Compound  Space group  Case  observed  Theory  Remark  Theoretical band gap [eV]
B2TaNbO8  I-4m2  -  -  optB86b-vdW  -  3.03
PtSSe  P21/m  -  -  DFT-PBEsol  doubtful: the gap is so narrow that the bands may be crossed or inverted  0.10
Ag2CeAs2  P-3m1  -  -  DFT-PBE  -  0.39
NaLiNb2O6  R3  -  -  rSCAN  -  3.63
orthorhombic germanium monosulfide  Pnma  isolated sheet, 3 layers  GeS (Pnma): band gap 1.6 eV (nanostructure, 60 layers, absorption edge)  revPBE  -  1.46
cadmium chloride  R-3m  isolated sheet, 5 layers  bulk CdCl2 (R-3m): band gap 6.4 eV (single crystal, near-normal-incidence reflectance)  DFT (LDA)  -  3.22
hafnia  -  (100)-oriented slab, about 8 Å thick  -  DFT-r2SCAN  -  4.56
Be2CdZnTe3Se  Cm  (010) face, 4.1 Å film  -  DFT-PBEsol  -  2.64
γ-gallium selenide  R3m  -  band gap 2.1 eV (Photoluminescence)  r²SCAN+D4  -  1.48
PbSiGeC  I212121  -  -  vdW-DF-cx  -  0.00
Al2PSb  Cm  -  -  HSE06@PBE  -  1.50
BaAl2B2O7  R32  -  optical gap 6.19 eV  optB88-vdW  -  4.58
zinc selenide  -  (110)-oriented slab, about 8 Å thick, with O for the outermost Se  -  DFT-HSE06  -  1.63
CoNiSi4  Pmmn  (100) face, 7.6 Å film  -  DFT-PBE  -  0.00
rock-salt strontium sulfide  -  -  band gap 4.3 eV (face-centred cubic)  GW (G0W0 from PBE)  -  3.91
LiFe6SiGe3  R3m  -  -  PW91  -  0.00
β-Y2Si2O7  C2/m  -  -  DFT-PBEsol  -  4.83
molybdenum(VI) oxide-II  P21/m  -  MoO3 (orthorhombic alpha-MoO3, Pnma): band gap 3.2 eV  vdW-DF-cx  -  1.56
HfTiCo2Sb2  R3m  (11-20) face, 6.3 Å film  -  DFT-PBEsol  -  0.00
rhombohedral aluminum carbide  R-3m  (11-20) face, 5.0 Å film  bulk Al4C3 (R-3m): band gap 3.0 eV (approximate value)  HSE06+D3(BJ)  -  0.89
In2GaTe2Se  P3m1  (11-20) surface, 6.3 Å film  -  DFT-PBEsol  -  0.00
wurtzite CdS  P63mc  (11-20) surface, 4.1 Å film  bulk CdS (P63mc): band gap 2.42 eV  PBE0@PBE  -  4.03
Bi2Sb2Se3Te3  Cm  -  -  DFT-HSE06  -  0.40
aluminum nitride  -  isolated sheet  -  rSCAN  -  3.40
GaAlN2  -  (11-20)-oriented slab, about 8 Å thick, with Sc for the outermost Ga  -  DFT-PBE  -  2.22
SnGe2SiO8  Imm2  -  -  DFT-r2SCAN  -  2.48
Si5C3  -  isolated sheet  -  DFT (LDA)  -  1.38
litharge (lead(II) oxide)  -  isolated sheet, 3 layers  bulk PbO (α-PbO litharge, tetragonal, P4/nmm): band gap 1.92 eV  HSE06@PBE  -  2.48
C40 vanadium disilicide  P6422  (0001) face, 10.6 Å film  bulk VSi2 (P6222): band gap 0 eV (a metal, no gap)  DFT-r2SCAN  -  0.00
lithium aluminum oxide  P41212  -  -  HSE06@PBE  -  6.44
ScAlN2  R-3m  -  -  PBE0  -  2.68
Cd2Mg3Hg5S8TeSe  Pm  -  -  r²SCANh  doubtful: the step to a band edge, which was taken from another method's bands, may not hold here  0.27